{"formula": "monoclinic tungsten diphosphide", "case": "uniaxial strain ε = -3% along [100]", "xc": "PET-MAD-S 1.6 (machine-learned potential)", "frequency of the lowest Γ-point optical mode (negative values denote imaginary frequencies) [1/cm]": 123.1}
{"formula": "Cu4BaAs2", "sg": "Cmmm", "xc": "PET-OMAD-S (machine-learned potential)", "average volume per atom [Å³/atom]": 17.9, "lab value": "Cu4BaAs2 (R-3m): volume = 18.09 Å³/atom (diffraction)"}
{"formula": "Ni2PtCo", "sg": "P4/mmm", "xc": "HSE", "remark": "doubtful: the cell isn't fully relaxed", "density of states within about 0.2 eV of the Fermi energy [states/eV per atom]": 0.266, "electron spin polarization in an energy window around EF [%]": -40.55, "Voigt–Reuss–Hill shear modulus [GPa]": 80.63, "Young's modulus (Voigt–Reuss–Hill average) [GPa]": 209.7, "elastic tensor component C11 [GPa]": 254.3, "elastic tensor component C12 [GPa]": 177.8}
{"formula": "TiSi3C4", "sg": "Amm2", "xc": "GLLB-SC", "remark": "doubtful", "hole conductivity effective mass (directional harmonic mean) [mₑ]": 0.830}
{"formula": "zinc-blende indium nitride", "xc": "r²SCAN", "lattice parameter a [angstrom]": 5.004, "ρ [g/cm3]": 6.828, "average nearest-neighbour interatomic distance [angstrom]": 2.167, "mean nearest-neighbour (NN) distance of nitrogen for a coordination number of 4 [angstrom]": 2.167, "lab value": "a = 4.98 Å (cubic, 300 K), density = 6.97 g/cm³ (cubic, X-ray)"}
{"formula": "ScCoFeGe2", "sg": "I-4m2", "xc": "rMS-RPBEl", "average volume per atom [Å³/atom]": 14.8}
{"formula": "Ga3InP3As", "sg": "R3m", "case": "(0001) plane strained biaxially by -0.5%", "xc": "GFN1-xTB (tight binding)", "remark": "without LO-TO splitting", "top zone-centre optical mode [1/cm]": 346}
{"formula": "Mg3HgTeSe3", "sg": "R3m", "xc": "MS0", "average volume per atom [Å³/atom]": 28.7}